DFT results

MnCoFe<sub>2</sub> [P2/m, No. 10]
functional: PET-OMat-S (machine-learned potential)
volume: 11.3 Å³ per atom

Si<sub>3</sub>C<sub>2</sub>Ge [Cm, No. 8]
functional: PBE+D3
volume: 13.1 Å³ per atom

ScLu<sub>2</sub>LaO<sub>6</sub> [P3m1, No. 156]
functional: MACE-MPA-0 (machine-learned potential)
energy of formation: -3.61 eV per atom

Co3Pt2Ni3 [P-4m2], +2% biaxial strain in the (001) plane, other dimensions held
functional: DFT (PBEsol)
density of states within about 0.2 eV of the Fermi level: 1.273 states/eV per atom
spin polarisation near the Fermi level: -68.33 %
largest spin moment on one atom: 1.834 μB
mean in-plane stress, positive in tension: 9.332 GPa

NiCoFe [Imm2, No. 44]
functional: DFT (PBE)
longest distance from Fe to its first shell of neighbours: 2.523 Å

NbTiHf<sub>2</sub>N<sub>4</sub> [Pmmm, No. 47]
functional: PET-OMat-S (machine-learned potential)
bulk modulus: 275 GPa

SnGeO<sub>4</sub> [Cmmm, No. 65]
functional: rigid-ion Morse (force field)
remark: without LO-TO splitting
top optical phonon: 917 cm⁻¹

BiNaO<sub>2</sub> [P4mm, No. 99]
functional: HSE06@PBE
calculated smallest direct gap: 2.571 eV

NbTa<sub>3</sub>TiC<sub>5</sub> [R3m, No. 160], -1% uniaxial strain along [0001]
functional: DFT (PBEsol)
mean transverse strain: 0.262 %

Ca2BiNbO6 [P4/mmm]
functional: SevenNet-l3i5 (machine-learned potential)
remark: without LO-TO splitting
top optical phonon: 678 cm⁻¹

GeC<sub>3</sub> [Pmm2, No. 25]
functional: PBE+D3(BJ)
volume: 11.7 Å³ per atom

R8 Si [R-3]
functional: GFN1-xTB (tight binding)
shear modulus (Hill average): 41.90 GPa
Young's modulus (Hill average): 105.2 GPa
energy relative to the diamond structure: 177.5 meV/atom
Poisson's ratio (Hill average): 0.256
Vickers hardness (empirical estimate): 6.327 GPa
longitudinal speed of sound in a polycrystal: 7.378 km/s
experiment: Si (Fd-3m): shear modulus = 66.5 GPa, Young's modulus = 169 GPa (single crystal, bulk crystal), Poisson's ratio = 0.23 (substrate), longitudinal speed of sound = 8.47 km/s; Si (diamond, Fd-3m): Knoop hardness = 1150 kgf/mm², or 11.28 GPa (300 K)

SnSiO<sub>4</sub> [P321, No. 150]
functional: HSE06@PBE
calculated band gap: 4.14 eV

hexagonal MgCsCl<sub>3</sub> [P6<sub>3</sub>/mmc, No. 194], +1% biaxial strain in the (0001) plane, other dimensions held
functional: DFT (PBE)
lowest optical phonon at the zone centre (negative if imaginary): 26.86 cm⁻¹
mean electronic relative permittivity: 2.589
long-wavelength refractive index (mean over directions): 1.609
birefringence (extraordinary less ordinary index): 0.019

Ca<sub>3</sub>SiO [Imma, No. 74], -2% biaxial strain in the (001) plane
functional: DFT (PBE)
remark: doubtful: the gap is so narrow that the bands may be crossed or inverted
calculated smallest direct gap: 0.057 eV
experiment: unstrained Ca3SiO (Imma): band gap = 0.87 eV (powder, diffuse reflectance)

NbTa<sub>2</sub>N<sub>3</sub> [P-6m2, No. 187], -1.6% uniaxial strain along [1-100]
functional: DFT (PBE)
mean transverse strain: 0.345 %

MoNb<sub>3</sub>S<sub>7</sub>Se [P3m1, No. 156]
functional: PBE+D3(BJ)
volume: 18.7 Å³ per atom

ZrHfCl<sub>8</sub> [P2, No. 3]
functional: GLLB-SC
remark: doubtful
hole mass (harmonic mean over directions): 2.073 m_e

TaSiC<sub>2</sub> [P6<sub>3</sub>mc, No. 186]
functional: DFT (r2SCAN)
remark: doubtful: it includes the strain energy of another functional's geometry
energy of formation: -0.01 eV per atom

Pd<sub>2</sub>SrAs<sub>2</sub> [I4/mmm, No. 139]
functional: SevenNet-l3i5 (machine-learned potential)
volume: 20.5 Å³ per atom

SiSn [R-3m, No. 166], +2% biaxial strain in the (11-20) plane, other dimensions held
functional: DFT (PBEsol)
mean distance to the nearest neighbour: 2.499 Å
shortest distance from Si to its first shell of neighbours: 2.374 Å
longest distance from Si to its first shell of neighbours: 2.640 Å

antifluorite Rb<sub>2</sub>S [Fm-3m, No. 225], at 2 GPa
functional: PBE+D3(BJ)
volume: 34.8 Å³ per atom
experiment: Rb2S (Fm-3m) at ambient pressure: volume = 37.31 Å³/atom (diffraction)

AlMo<sub>2</sub>Ti [Fm-3m, No. 225]
functional: DFT (LDA)
volume: 14.8 Å³ per atom

GaScN<sub>2</sub> [R-3m, No. 166]
functional: PET-MAD-S 1.6 (machine-learned potential)
elastic constant C44: 91.62 GPa
Poisson's ratio (Hill average): 0.289
longitudinal speed of sound in a polycrystal: 8.107 km/s
transverse speed of sound in a polycrystal: 4.413 km/s
elastic Debye temperature: 672.9 K

NbNaSe<sub>3</sub> [R3c, No. 161]
functional: DFT (PBEsol)
lowest optical phonon at the zone centre (negative if imaginary): 16.03 cm⁻¹

Al<sub>2</sub>AsSb [F-43m, No. 216], -1.5% biaxial strain in the (001) plane
functional: HSE06@PBE
calculated band gap: 1.13 eV

SnGe<sub>3</sub>Se<sub>4</sub> [Pm, No. 6]
functional: rev-vdW-DF2
hole mass (harmonic mean over directions): 0.351 m_e

cubic pyrochlore Nb<sub>2</sub>Pb<sub>2</sub>O<sub>7</sub>, -0.8% biaxial strain in the (001) plane
functional: DFT (LDA)
remark: doubtful
hole mass (harmonic mean over directions): 1.755 m_e

GaInS<sub>2</sub>, two-dimensional structure, +1% uniaxial strain along a shortest lattice vector, other dimensions held
functional: DFT (PBEsol)
ionization potential: 6.19 eV

wurtzite MgO, -2% biaxial strain in the (10-10) plane
functional: r2SCAN+D3(BJ)
energy relative to the unstrained cell: 4.565 meV/atom
mean in-plane stress, positive in tension: -2.786 GPa

TiZrPb<sub>2</sub>O<sub>6</sub> [Pmm2, No. 25], -0.75% biaxial strain in the (100) plane
functional: DFT (PBE)
calculated band gap: 2.57 eV

ZnHgTe<sub>2</sub> [P-4m2, No. 115]
functional: PBE+D3
energy of formation: -0.23 eV per atom